WO3 in Pbcm by r2SCAN meta-GGA → mean atomic volume 14 Å³/atom [experiment: WO3 (P21/c): volume 13.24 Å³/atom (diffraction)]
Ge0.938Pb0.062Se in Pnma, #62, random mixed crystal by r²SCAN+rVV10 → mean atomic volume 24 Å³/atom
double perovskite IrLa2NiO6 by r²SCAN+U → mean atomic volume 12 Å³/atom
monoclinic manganese vanadium telluride (MnVTe4) in P2/m, #10 by r²SCAN+rVV10 → mean atomic volume 26 Å³/atom
Bi1.5Ir0.5Te3 in R-3m, #166, random mixed crystal by r²SCAN+rVV10 → mean atomic volume 32 Å³/atom
Hf0.733Ti0.267N in Fm-3m, #225, random mixed crystal by r2SCAN meta-GGA → mean atomic volume 11 Å³/atom
LaYBiO2 in I4/mmm, random alloy by r2SCAN meta-GGA → mean atomic volume 22 Å³/atom
tetragonal barium manganese bismuth fluoride (BaMnBiF) in P4/nmm, #129 by r²SCAN+rVV10 → mean atomic volume 25 Å³/atom
Ba2Zn3As2O2 in I4/mmm by r2SCAN meta-GGA → mean atomic volume 19 Å³/atom
Sr3Fe3Nb0.2Sb0.8Si2O14 in P321, random alloy by r²SCAN+U → mean atomic volume 13 Å³/atom
LuV0.5Co0.5O3 in Pnma, #62, random mixed crystal by r²SCAN+U → mean atomic volume 11 Å³/atom
MgSi0.125Ge0.875P2 in I-42d, random alloy by r2SCAN meta-GGA → mean atomic volume 22 Å³/atom
triclinic Fe2O7P2 in P-1, #2 by r²SCAN+U → mean atomic volume 11 Å³/atom [experiment: volume 11.12 Å³/atom (diffraction)]
Mg0.75Cr0.25S in Fm-3m, #225, random mixed crystal by r2SCAN meta-GGA → mean atomic volume 17 Å³/atom
CoPO4 in Pnma by r²SCAN+U → mean atomic volume 11 Å³/atom
orthorhombic intermetallic BaCaGa3 in Cmcm, #63 by r²SCAN+rVV10 → mean atomic volume 28 Å³/atom